Calculated properties

We ran r2SCAN on Ti$_{5}$Pd$_{2}$C$_{4}$ (R$\bar{3}$m, no. 166) and found that its volume is 11.8 Å³ per atom. When α-Cs$_{2}$MoO$_{4}$ (Pnma, no. 62) is calculated with r2SCAN, the volume is 23.2 Å³ per atom. As measured, it has a volume of 23.15 Å³/atom (diffraction).